First-principles data

## Y2PdPtAu2Ag2 (#21)
DFT-r2SCAN results
computed band gap: 0.00 eV

## CsRbLi2Te2 (P4mm)
HISS+SOC results
computed band gap: 2.99 eV

## α-Zr (#194), [11-20], [0001] shear strain component = +4.5%
rev-vdW-DF2 results
computed band gap: 0.00 eV
experiment: unstrained Zr (P63/mmc): band gap 0 eV (a metal, no gap)

## Ag3PS4 (#31)
DFT (LDA) results
computed band gap: 1.24 eV
experiment: band gap 2.43 eV (powder, diffuse reflectance)

## ordered Ga0.75Al0.25P (#160), uniaxial strain ∥ [0001]: -0.8%
HSEsol results
computed band gap: 2.08 eV

## TaP4 (#15)
DFT-HSE06 results
computed band gap: 0.00 eV

## WCu4 (#139)
DFT-HSE06 results
computed band gap: 0.00 eV

## VMnAl2 (#216), uniaxial strain ∥ [110]: -2%
optB86b-vdW results
remark: doubtful
computed band gap: 0.22 eV

## ordered Ba0.5Ca0.5S (#166), under biaxial strain of +1.6% in the (0001) plane
DD-r2SCANH results
computed band gap: 3.80 eV

## BaCuZnSn (#160)
DFT-PBEsol results
computed band gap: 0.00 eV

## Ga2AlP2As (#8), uniaxial strain ∥ [100]: +0.8%
DFT-HSE06 results
computed band gap: 2.07 eV

## Zr4GaO2S (#187), lattice parameters set to Zr4GaN2S values
DFT-HSE06 results
computed band gap: 0.00 eV

## HfZr2SiO8 (#121), at 15 gigapascals
CAM-B3LYP results
computed band gap: 9.20 eV

## KLu2F7 (#65)
DFT-PBEsol results
remark: doubtful: two programs disagree under PBEsol
computed band gap: 6.04 eV

## Cu2ZnGeSe2Te2 (Fmm2)
HISS results
remark: doubtful
computed band gap: 0.50 eV

## BaCa2SeO6 (#148)
r2SCAN+D4 results
computed band gap: 3.24 eV

## HfZrCSb (#186)
AM05 results
computed band gap: 0.00 eV

## SiIn (#38)
DFT-PBEsol results
computed band gap: 0.00 eV

## MoCu4 (#139)
DFT-r2SCAN results
computed band gap: 0.00 eV

## GeS2 (#205)
HSE06+D3(BJ) results
computed band gap: 0.00 eV
experiment: GeS2 (amorphous): optical gap 3.07 eV (298 K, Tauc gap)

## AlCoRhNi (Pmmm)
DFT (LDA) results
computed band gap: 0.00 eV

## ScZrSi2Sb2 (#99)
DFT-HSE06 results
computed band gap: 0.00 eV

## CaCu2SiTe4 (#121)
HLE16 results
computed band gap: 1.66 eV

## Sc2InAlN4 (#160)
DFT-HSE06 results
computed band gap: 2.06 eV

## RhAlCu4 (P4/mmm)
HISS results
computed band gap: 0.00 eV

## K2HgBr2Cl2 (#12)
DFT-HSE06 results
computed band gap: 3.28 eV

## K2MgGeSe4 (#121)
DD-RSH-CAM results
computed band gap: 3.77 eV

## MgBeHg2Te4 (I-42m)
r2SCANh results
computed band gap: 1.51 eV

## LaZnAsO (#166)
mBEEF results
computed band gap: 1.29 eV
experiment: LaZnAsO (phase not stated): band gap 1.5 eV (approximate)

## YCoSi2 (#63)
DFT-r2SCAN results
computed band gap: 0.00 eV

## AlB2-type MnB2 (P6/mmm), +2.25% shear strain between [0001] and [11-20]
r2SCAN+rVV10 results
computed band gap: 0.00 eV
experiment: unstrained MnB2 (P6/mmm): band gap 0 eV (a metal, no gap)

## PdGe (#198), at 5 gigapascals
DFT-r2SCAN results
computed band gap: 0.00 eV